Computed values

Compound; Symmetry; Case; Functional; Result; measured
ordered BeGe0.5Si0.5As2; C2; -; r²SCAN+rVV10; volume 19.2 Å³ per atom; -
(H3O)2(NO2)(NO3)3; P1; -; r²SCAN+rVV10; "depth of the self-trapped hole's level 3.74 eV; hole self-trapping energy 1.81 eV"; -
orthorhombic lanthanum chromium oxide; -; -; r²SCAN+U; energy of formation -3.20 eV per atom; formation enthalpy -1536 kJ/mol (298.15 K, from solid-state cell emf measured at 875-1175 K)
HfCuAu; P4/nmm; (110)-oriented surface; r²SCAN; work function 4.41 eV; -
MoHgB; Imma; -; r²SCAN; volume 14.4 Å³ per atom; -
zinc monouranate; Cmmm; -; r²SCANh; energy of formation -2.77 eV per atom; -
Ba11Sb4Te5; Cc; -; r²SCAN+rVV10; "density 5.16 g/cm³; energy above competing phases 81 meV/atom; cohesive energy 4.07 eV/atom"; -
ScTaW2C4; Pmmn; -; r²SCAN; net moment 0.00 μB per atom; -
WZnAl2; I4/mmm; -; r²SCAN+rVV10; net moment 0.00 μB per atom; -
scandium digermanide; Cmcm; (041)-oriented surface; DFT-LDA; surface energy 1.46 J/m²; -
Ti3Mo2GeC4; P63/mmc; -; r²SCAN; "shear modulus 139 GPa; Young's modulus 351 GPa"; -
antiperovskite La3AlN; -; (211)-oriented surface; r²SCAN; surface energy 1.02 J/m²; -